Calculations on alpha-quartz SiO2 [P3_221] with HSE06@PBE yield a computed E_gap of 7.79 eV. When it is measured, the band gap is 9.0 eV (quartz, approximate).

With r²SCAN, we obtain for a neutral Se-on-S antisite (Se_{S}) in ordered CdSe0.75S0.25 [Pm-3m] (32-atom cell, from the pure elements) an E_f of 0.03 eV.

Calculations on ordered Cd0.5Zn0.5Sb2 [F222] with PBE (remark: doubtful) yield a DOS near EF (about ±0.2 eV) of 0.051 states/eV per atom.

With r2SCAN+rVV10, we obtain for the zinc-blende AlN(110) surface (4.6 Å film) a computed E_gap of 2.03 eV. In experiments on bulk AlN (zinc blende, F-43m), the band gap is 5.34 eV (indirect).

With SCAN, we obtain for F substituting for O in Zr4Pd2O [Fd-3m] (1 in 4) a DOS near EF (about ±0.4 eV) of 0.913 states/eV per atom.

Calculations on thortveitite (Sc2Si2O7) [C2/m] with rigid-ion Morse (force field) yield a volume of 11.7 Å³/atom. Measurements on it find a volume of 11.47 Å³/atom (diffraction).

Calculations on the AgCuS(100) surface [Cmcm] (7.8 Å film) with PBEsol yield an EA of 4.11 eV.

With PET-OMAD-S (machine-learned potential), we obtain for Ga substituting for Sn (Ga_{Sn}) in SnGe4C [P3m1] (1 in 4) a substitution energy of -0.65 eV.

Calculations on a neutral Ti vacancy (V_{Ti}) in WTiSi2 [Imm2] (32-atom cell) with PBEsol yield a DOS near EF (about ±0.4 eV) of 0.483 states/eV per atom.

With LDA, we obtain for a two-dimensional (2D) nanosheet of CuSnO2 [P4mm] (1 layer) (remark: doubtful) an E_vac − EF of 5.45 eV.

Calculations on Fe2CoNi [P4/mmm] with EAM (force field) (remark: without LO-TO splitting) yield a maximum zone-center phonon frequency (no LO-TO splitting) of 278 cm⁻¹.

Calculations on Pb substituting for Al (Pb_{Al}) in Ga3AlP2As2 [P1] (1 in 4) with r²SCAN yield a substitution energy of 2.63 eV.

Calculations on NiTiCl6 [R3] with PBE+D3(BJ) yield a unit-cell edge length a of 5.989 Å, a c of 17.23 Å, a mass density of 2.972 g/cm3, an avg. NN distance rNN of 2.353 Å and a mean interlayer d-spacing of 5.743 Å.

Calculations on Na2ReI6 [R-3] with LDA yield a hole conductivity effective mass (directional harmonic mean) of 1.912 mₑ and a largest atomic spin magnetic moment of 2.050 μ_B.

Calculations on SnPbGe2 [Pmn21] with r2SCAN+D3(BJ) (remark: doubtful) yield a DOS near EF (about ±0.2 eV) of 0.068 states/eV per atom.

With PBEsol, we obtain for Mg5HgSTe2Se3 [Cm] a mass density of 4.170 g/cm3, an avg. NN distance rNN of 2.583 Å, a unit-cell edge length a of 15.83 Å, a length of lattice vector b of 4.315 Å, a c of 10.22 Å and a conventional unit-cell parameter β of 105.2 degrees.

Calculations on IrNiSi2 [Pmc2_1] with PET-OMat-S (machine-learned potential) yield a volume of 13.3 Å³/atom.

Calculations on the GaAl2Sb3(11-20) surface [P3m1] (8.7 Å film) with WC yield an EA of 3.92 eV.

With r2SCAN+rVV10, we obtain for the hR6-CaSi2(11-20) surface (3.9 Å film) an E_vac − EF of 3.68 eV.

Calculations on a two-dimensional (2D) nanosheet of VSnS3Se [P2_1/m] (1 layer) with HSE06 yield a largest atomic spin magnetic moment of 1.157 μ_B.

Calculations on tetragonal SrZrO3 [I4/mcm] with HSE06 yield a computed E_gap of 5.17 eV.

Calculations on N substituting for O (N_{O}) (site 1 of 2) in Y4AsO4Cl [P2/m] (25% N) with LDA (remark: doubtful) yield a cell spin magnetic moment of 0.187 μ_B and a largest atomic spin magnetic moment of 0.087 μ_B.

With LDA, we obtain for RuCoSi2 [P21] a DOS near EF (about ±0.2 eV) of 0.788 states/eV per atom and a largest atomic spin magnetic moment of 0.000 μ_B.

Calculations on Sn substituting for P (site 1 of 3) in Ga4P3As [R3m] (1 in 12) with LDA (remark: doubtful: the moment doesn't fit the electron count, so bands are partly filled on this k-mesh) yield a cell spin magnetic moment of 0.554 μ_B and a largest atomic spin magnetic moment of 0.198 μ_B.

Calculations on In3Ga2AlP6 [P3m1] with GFN1-xTB (tight binding) yield an elastic constant C44 of 27.18 GPa, a ν (Hill average) of 0.314 and an empirical-model Hv of 4.508 GPa.

Calculations on Zr4PtPd3Si4 [Pm] with AM05 yield a computed occupied-unoccupied gap of 0.000 eV.

Calculations on Mg2GeO4 [I-42d] with PBEsol yield a unit-cell edge length a of 7.106 Å, a c of 6.697 Å, a mass density of 3.638 g/cm3, an avg. NN distance rNN of 1.825 Å and an average nearest-neighbor distance around Ge (CN = 4) of 1.767 Å. Experimentally, Mg2GeO4 (olivine, Pnma) has a density of 4.018 g/cm³ (298 K).

Calculations on a neutral S-on-Ga antisite (S_{Ga}) (site 1 of 2) in Ga3SbS4 [I4/mmm] (32-atom cell, from the pure elements) with PET-OMat-S (machine-learned potential) yield an E_f of 1.25 eV.

With PBE+D3, we obtain for a two-dimensional (2D) nanosheet of Sb2Te3 an EA of 4.13 eV.

Calculations on a two-dimensional (2D) nanosheet of ZrSnS4 [P2/m] (1 layer) with optB88-vdW yield an energy of cleavage of 0.41 J/m2.

With PBEsol, we obtain for a (111)-oriented film of Ni (about 10 Å thick, with Au for the outermost Ni) a DOS near EF (about ±0.2 eV) of 1.206 states/eV per atom, a spin polarization ratio near the Fermi energy of -72.98 % and a largest atomic spin magnetic moment of 0.743 μ_B.

With PBEsol, we obtain for PbCdSnTeSe2 [Cm] an average nearest-neighbor distance around Te (CN = 6) of 3.078 Å and an average nearest-neighbor distance around Se (CN = 6) of 2.982 Å.